{"compound": "W2Ti2Si3Ge", "space_group": "#6", "method": "DFT (PBEsol)", "elastic-constant Debye temperature T_D [K]": 434.6}
{"compound": "Ga6N2P3As", "space_group": "#156", "method": "DFT (PBEsol)", "remark": "without LO-TO splitting", "highest optical phonon frequency at Γ [1/cm]": 599}
{"compound": "Sc3Ti3W2Zn4", "space_group": "#139", "method": "DFT (PBEsol)", "volume [Å³ per atom]": 17}
{"compound": "Rb3Na2I5", "space_group": "#71", "method": "DFT-LDA", "remark": "doubtful: it includes the strain energy of another functional's geometry", "formation energy [eV atom⁻¹]": -1.6}
{"compound": "Sr10MgCd", "space_group": "I4/mmm", "system": "on the lattice of Ca10MgCd", "method": "DFT (PBEsol)", "remark": "without LO-TO splitting", "highest optical phonon frequency at Γ [1/cm]": 203}
{"compound": "La3Y3Bi3Te2Se", "space_group": "Cm", "system": "at 3 GPa", "method": "DFT (PBEsol)", "near-Fermi-level density of states (DOS, window half-width ≈ 0.4 eV) [states/eV per atom]": 0.453}
{"compound": "LaNi2P2", "space_group": "#139", "system": "+2% biaxial strain in the (001) plane", "method": "DFT (PBEsol)", "c-axis resistivity–mean free path product [10⁻¹⁶ Ω m²]": 12.23, "energy relative to the unstrained structure [meV atom⁻¹]": 8.909, "average in-plane stress (σ_xx + σ_yy)/2 (tensile > 0) [GPa]": 4.673}
{"compound": "WTiSe3Te", "space_group": "#156", "method": "HSE06+D3(BJ)", "volume [Å³ per atom]": 21}
{"compound": "FrLiHgTeSe", "space_group": "#20", "method": "r2SCAN meta-GGA", "harmonic mean of the directional hole effective masses [m₀]": 0.403, "max. Γ phonon freq. (computed cell) [1/cm]": 283.3, "mixing energy relative to FrLiHgSe2 and FrLiHgTe2 in the I-4m2 structure [meV atom⁻¹]": 8.726}
{"compound": "SnZrF6", "space_group": "Fm-3m", "method": "PET-MAD-S 1.6 (machine-learned potential)", "formation energy [eV atom⁻¹]": -3.4}
{"compound": "chalcopyrite MgSiP2", "system": "+2% uniaxial strain along [110]", "method": "BLYP", "volume [Å³ per atom]": 22, "observed": "unstrained MgSiP2 (I-42d): volume 20.65 Å³/atom (diffraction)"}
{"compound": "Ta5Ru", "space_group": "Cmmm", "method": "DFT-LDA", "remark": "doubtful: it includes the strain energy of another functional's geometry", "formation energy [eV atom⁻¹]": -0.1}
{"compound": "VGe2W3", "space_group": "#123", "method": "MACE-MPA-0 (machine-learned potential)", "c44 [GPa]": 61.53, "Poisson's ratio (Voigt–Reuss–Hill average)": 0.353, "aggregate compressional wave velocity V_P [km s⁻¹]": 4.707, "v_t (polycrystal) [km s⁻¹]": 2.243, "elastic-constant Debye temperature T_D [K]": 306.6}
{"compound": "RbMgAsBrCl5", "space_group": "P1", "method": "DFT (PBEsol)", "G_VRH [GPa]": 6.62, "aggregate Young's modulus Y (VRH) [GPa]": 17.52, "max. Γ phonon freq. (computed cell) [1/cm]": 312.4, "mixing energy relative to RbMgAsCl6 and RbMgAsBr6 in the P312 structure [meV atom⁻¹]": -0.443, "Poisson's ratio (Voigt–Reuss–Hill average)": 0.324, "aggregate compressional wave velocity V_P [km s⁻¹]": 3.059}
{"compound": "wurtzite SiC", "method": "PET-MAD-S 1.6 (machine-learned potential)", "volume [Å³ per atom]": 10, "observed": "volume 10.34 Å³/atom (diffraction)"}
{"compound": "RhNiAl2", "space_group": "#8", "method": "TPSS", "near-Fermi-level density of states (DOS, window half-width ≈ 0.2 eV) [states/eV per atom]": 0.397, "mean Fermi velocity ⟨v_F⟩ [10⁵ m/s]": 4.773}
{"compound": "SbF3", "space_group": "#40", "system": "at 1.5 GPa", "method": "HSE06+D3", "volume [Å³ per atom]": 15, "observed": "SbF3 (Ama2) at ambient pressure: volume 16.76 Å³/atom (diffraction)"}
{"compound": "Hf2S2SeTe", "space_group": "#156", "method": "rVV10", "formation energy [eV atom⁻¹]": -1.3}
{"compound": "Ba2Zn2SiGa", "space_group": "#187", "method": "mBEEF", "remark": "doubtful: it includes the strain energy of another functional's geometry", "formation energy [eV atom⁻¹]": -0.4}
{"compound": "MnFe2Ga3", "space_group": "#65", "method": "DFT-LDA", "remark": "doubtful: it includes the strain energy of another functional's geometry", "formation energy [eV atom⁻¹]": -0.1}
{"compound": "V2RhSi2", "space_group": "#127", "system": "on the lattice of Ti2RhSi2", "method": "optB88-vdW", "net magnetization [Bohr magnetons per atom]": 0.3}
{"compound": "Mg2Mn2S3Se", "space_group": "R3m", "method": "LDA+U", "remark": "not the ground state", "max. atomic spin moment m_s [Bohr magnetons]": 4.523}
{"compound": "Pd5SnGe", "space_group": "#123", "method": "r2SCAN meta-GGA", "formation energy [eV atom⁻¹]": -0.5}
{"compound": "Zr2SSe3", "space_group": "#1", "method": "HSEsol+SOC", "calculated VBM–CBM gap [eV]": 0.9}
{"compound": "pyrite-type SiN2", "system": "-1.2% biaxial strain in the (001) plane", "method": "r2SCAN meta-GGA", "remark": "without LO-TO splitting", "highest optical phonon frequency at Γ [1/cm]": 1044}
{"compound": "LuZrZn6", "space_group": "P-6m2", "method": "r2SCAN+D3(BJ)-ATM", "near-Fermi-level density of states (DOS, window half-width ≈ 0.2 eV) [states/eV per atom]": 0.374}
{"compound": "RbSiH2", "space_group": "C2", "method": "r2SCAN+D3(BJ)-ATM", "remark": "without LO-TO splitting", "highest optical phonon frequency at Γ [1/cm]": 1946}
{"compound": "Fe6Co2NiPd3", "space_group": "#12", "method": "DFT-LDA", "near-Fermi-level density of states (DOS, window half-width ≈ 0.4 eV) [states/eV per atom]": 1.102, "electron spin polarization in an energy window around E_F [%]": -29.06, "max. atomic spin moment m_s [Bohr magnetons]": 2.600}
{"compound": "InGa3As3Sb", "space_group": "#156", "method": "PET-MAD-S 1.6 (machine-learned potential)", "volume [Å³ per atom]": 26}
{"compound": "GaNbO4", "space_group": "#82", "method": "DFT (PBEsol)", "calculated density [g cm⁻³]": 2.514, "nearest-neighbor distance averaged over all atoms [Å]": 1.822, "lattice parameter a [Å]": 5.959, "unit cell dimension c [Å]": 8.430, "average Nb-site bond length (4 nearest neighbors) [Å]": 1.832}
{"compound": "MgTlO6Br", "space_group": "#149", "method": "HSE06 hybrid DFT", "K_0 [GPa]": 136}
{"compound": "CaC2-type YC2", "system": "+2% biaxial strain in the (001) plane, other dimensions held", "method": "HISS", "calculated VBM–CBM gap [eV]": 0.0, "observed": "unstrained YC2 (I4/mmm): band gap 0 eV (a metal, no gap)"}